First-principles data

Task: estimate the GGA-PBEsol result for Mg2Zn5O7 (Imm2) (Imm2 order with 48% unlike pairs).
Answer: E_f -1.8 eV per atom

Q: What does r²SCAN give for wolframite-type manganese(II) molybdate (remark: not the ground state)?
A: The average Mn-site bond length (6 nearest neighbors) is 2.133 Å.

Task: estimate the GGA-PBEsol result for URh2Si2 (Fmmm) (+1.5% biaxial strain in the (110) plane).
Answer: net spin moment 0.0 Bohr magnetons per atom

As measured, V2MgO4 (I41/amd) has an ordered moment of 0.7 μB (for V, neutron diffraction).
Q: What does HSE give for V2MgO4 (I4_1/amd) (remark: doubtful: differences from other cells or methods may come from unequal k-meshes, smearings or other settings)?
A: The largest atomic spin magnetic moment is 1.490 Bohr magnetons.